Q: What does HSE06 give for monoclinic Al2Cu (space group P21/m, monoclinic)?
A: The mean atomic volume is 14.6 Å3/atom.
Experiment gives Al2Cu (I4/mcm) a volume of 14.96 Å³/atom (diffraction).